{"compound": "ordered Sn0.5Ge0.25Si0.25", "space_group": "R3m", "system": "(11-20) slab, 4.3 Å layer with hydrogen surface passivation", "method": "PET-MAD-S 1.6+D3(BJ) (machine-learned potential)", "surface energy relative to the bulk and H2 molecules [J/m²]": 0.522}
{"compound": "SnSb2Te4", "space_group": "R-3m", "system": "isolated sheet, 2 layers thick", "method": "rev-vdW-DF2", "mean distance to the nearest neighbour [Å]": 3.075, "height between the outermost atoms [Å]": 25.00, "mean spacing of the layers [Å]": 13.88}
{"compound": "GaInBP3", "space_group": "P3m1", "system": "(11-20) slab, 3.7 Å thick", "method": "PET-OMat-S (machine-learned potential)", "surface energy [J/m2]": 0.25}
{"compound": "M'-TaYO4", "system": "neutral Y(Ta) center, supercell of 24 atoms", "method": "LAK", "computed widest gap near the Fermi level [eV]": 4.783, "computed gap between filled and empty levels [eV]": 0.068, "expt.": "TaYO4 (P2/c): optical gap = 5.1 eV (at an unstated temperature, from absorption and luminescence, on a powder)"}
{"compound": "BN", "space_group": "P-6m2", "system": "isolated sheet, 3 layers thick", "method": "PBE0@PBE", "computed smallest direct gap [eV]": 6.667, "expt.": "BN (hexagonal (layered), P63/mmc): smallest direct gap = 6.42 eV (film, 300 K, photocurrent excitation spectroscopy)"}
{"compound": "MgS", "space_group": "P63mc", "system": "neutral Mg(i) center, supercell of 64 atoms", "method": "PBE+D4", "net spin moment of the cell [μB]": 0.000, "largest spin moment on one atom [μB]": 0.000}
{"compound": "Ga4PAs2Sb", "space_group": "R3m", "system": "Si(As) center (site 2 of 2), Si doping level: 25%", "method": "DFT (PBEsol)", "lattice constant a [Å]": 4.001, "lattice constant c [Å]": 40.16, "mean distance from the doped site to its 4 nearest neighbours [Å]": 2.419, "change in volume per atom [%]": -0.974}
{"compound": "ferroelectric LiNbO3", "space_group": "R3c", "system": "(11-20) surface, 10.4 Å film", "method": "PET-MAD-S 1.6 (machine-learned potential)", "surface energy [J/m2]": 1.18}